| Crystal | Symmetry | System | Functional | Remark | Result | measured |
|---|---|---|---|---|---|---|
| KIn5S8 (potassium indium sulfide) | C2/m, monoclinic | - | r2SCAN meta-GGA | - | formation energy -0.9 eV per atom | - |
| Y2ZrO5 (yttrium zirconium oxide) | Cmcm, orthorhombic | - | r2SCAN meta-GGA | - | K0 150 GPa | - |
| magnesium orthotellurate(11-20) slab | R-3, rhombohedral | - | G0W0 from r²SCAN, with the vacuum from r²SCAN | about 0.6 eV more on a face of like energy | G0W0 electron affinity 1.52 eV; E_vac − E_VBM (G0W0, lowest-energy surface) 7.87 eV | - |
| Fe3Co3Si2 (iron cobalt silicide) | R3m, rhombohedral | - | r2SCAN meta-GGA | - | volume 11 Å³ per atom | - |
| TaN | P-62m | - | r2SCAN meta-GGA | - | volume 11 Å³ per atom | volume 11.34 Å³/atom (diffraction) |
| Sc3Cu2Ga | P-3m1 | - | r2SCAN meta-GGA | - | formation energy -0.4 eV per atom | - |
| Sc2SnS (scandium tin sulfide) | R-3m, rhombohedral | - | r²SCAN+rVV10 | - | computed band gap 0.0 eV | - |
| Bi7Zn16AlV8O48 | P1 | - | r2SCAN meta-GGA | - | density ρ 5.95 g/cm^3; energy above the convex hull of competing phases 25 meV per atom; atomization energy per atom 4.67 eV per atom | - |
| BiGeTe3 | P-31m | (0001) surface | the study of adsorption in HSE06+D4 (starting from r²SCAN+rVV10's structures) | at this coverage | H adsorption energy (HSE06+D4) 1.38 eV | - |
| Sr2TiRuO6 (strontium titanium ruthenium oxide) | C2/m, monoclinic | - | r2SCAN meta-GGA | - | net magnetic moment μ 0.2 Bohr magnetons per atom | - |
| Cs4AuCl3 (cesium gold chloride) | P4/mmm, tetragonal | - | HSE06 hybrid DFT | - | computed direct band gap 3.28 eV; computed E_gap with SO coupling 2.75 eV | - |
| Ni-Au compound NiAu | P4/nmm, tetragonal | - | r2SCAN meta-GGA | - | K0 170 GPa | - |